monoclinic TiSi2O6 (space group C2/c) / r2SCANh / atomic volume: 11.6 Å^3/atom
triclinic tungsten technetium arsenide W5TcAs12 (space group P1) / r²SCAN / atomic volume: 16.9 Å^3/atom
Co3Ge (space group Pm-3m) / r²SCAN / atomic volume: 11.6 Å^3/atom
orthorhombic Ta3Cu6La3Ba6O25 (space group Pmmm) / r²SCAN / atomic volume: 13.3 Å^3/atom
La3AcTi4O14 (space group R-3m) / r2SCAN+U / atomic volume: 13.1 Å^3/atom
tetragonal cobalt telluride CoTe (space group P4/nmm) / r2SCAN+rVV10 / atomic volume: 22.0 Å^3/atom
YAgBr4 (space group Cmmm) / HSEsol / atomic volume: 31.2 Å^3/atom
monoclinic As4S4 (space group C2/c) / r2SCAN+D4 / atomic volume: 25.4 Å^3/atom; vs experiment: volume = 25.21 Å³/atom (diffraction)
CsCl-type CaPd (space group Pm-3m) / r²SCAN / atomic volume: 21.5 Å^3/atom
Fe2CoGe (space group Cmcm) / r²SCAN / atomic volume: 12.2 Å^3/atom
triclinic cobalt gallium antimonide Co9Ga8Sb2 (space group P-1) / r²SCAN / atomic volume: 12.9 Å^3/atom
trigonal hafnium beryllium carbide HfBe2C2 (space group P-3m1) / HSE06 / atomic volume: 9.1 Å^3/atom
Rb2SnS3 (space group Cmc21) / r2SCAN+rVV10 / atomic volume: 30.7 Å^3/atom
cubic titanium ruthenium silicide TiRu4Si3 (space group Im-3m) / r²SCAN / atomic volume: 12.7 Å^3/atom
monoclinic Al4AuNa3Si8O24 (space group P2) / r²SCAN / atomic volume: 10.2 Å^3/atom
chalcopyrite AlGaP2 / r²SCAN / atomic volume: 20.4 Å^3/atom
orthorhombic SiC (space group Pnnm) / r²SCAN / atomic volume: 10.5 Å^3/atom; vs experiment: SiC (R3m): volume = 10.36 Å³/atom (diffraction)
tetragonal tungsten germanide W2Ge (space group P4/mmm) / r²SCAN / atomic volume: 15.5 Å^3/atom
orthorhombic Na2SiO3 (space group Cmc2_1) / GGA-PBEsol / atomic volume: 12.9 Å^3/atom; vs experiment: volume = 12.58 Å³/atom (diffraction)
trigonal Zr6In4C3H2 (space group P-3m1) / r²SCAN / atomic volume: 17.0 Å^3/atom
hexagonal barium palladium arsenide BaPdAs (space group P6_3/mmc) / r²SCAN / atomic volume: 26.2 Å^3/atom
SiO2 (space group Ia-3d) / r²SCAN / atomic volume: 14.4 Å^3/atom; vs experiment: SiO2 (P3221): volume = 12.55 Å³/atom (diffraction)
rhombohedral Tl23CdP12O42 (space group R3) / r²SCAN / atomic volume: 16.8 Å^3/atom
Sn3O4 (space group Pca21) / r2SCAN+rVV10 / atomic volume: 16.2 Å^3/atom